With r²SCAN, we obtain for Tl2Cd3(CN2)4 in C2/m a calculated density of 5.57 g/cc, an E$_{compound}$ − E$_{competing}$ phases of 25 meV per atom and a cohesive energy of 4.47 eV per atom. With r2SCAN+U fit to orders, we obtain for Ni3V2O8 in R-3m (transition: Curie) a θ$_{CW}$ (fit to energies of magnetic configurations) of -11 K. As measured, Ni3V2O8 (kagomé staircase, Cmce) has a Curie-Weiss temperature of -30 K. Calculations on HgGa2O2Se2 in P21 with a Pourbaix diagram (r2SCAN, with tabulated energies of ions and oxides) yield a peak proportion of atoms other than oxygen and hydrogen passing into solution or the gas phase in the −0.7 to 0.7 V window at pH 1 of 80 %, a Pilling–Bedworth ratio for the O-containing solids formed at the material's least stable point from −0.7 to 0.7 V at pH 1 of 0.0 and a maximum Pourbaix decomposition energy at pH 1 from −0.7 to 0.7 V of 0.39 eV per atom. Calculations on PdMnF$_{6}$ in No. 149 with r2SCAN+U yield a calculated density of 4.64 g/cc.